Computed values

HSE06 hybrid DFT gives an Al-for-Co substitution (Al_{Co}) in AgCo4Hf (space group F-43m, #216) (1 in 16) a density of electronic states g(E) within roughly 0.4 eV on either side of the Fermi level of 0.336 states/eV per atom, an electron spin polarization in an energy window around EF of 3.93 %, a net spin magnetic moment per cell of 25.84 μ_B and a highest spin moment of any atom of 2.073 μ_B.
r2SCAN meta-GGA predicts that Cs2I6Po (space group Fm-3m, #225) has a volume of 48.0 Å³/atom. In experiments on it, the volume is 45.52 Å³/atom (diffraction).